DFT results

InGaN₂ in #156
functional: DFT-PBEsol
remark: without LO-TO splitting
ω_max(Γ): 645 cm^-1

Zn4S3Te in P3m1
functional: DFT-PBEsol
remark: without LO-TO splitting
ω_max(Γ): 334 cm^-1

In₂YLuO₆ in #44
functional: MACE-MPA-0 (machine-learned potential)
remark: without LO-TO splitting
ω_max(Γ): 606 cm^-1

zinc-blende GaAs in F-43m
functional: DFT-PBE
remark: without LO-TO splitting
ω_max(Γ): 252 cm^-1
lab value: highest zone-centre phonon 269.1 cm⁻¹ (polycrystal, 295 K, micro-Raman)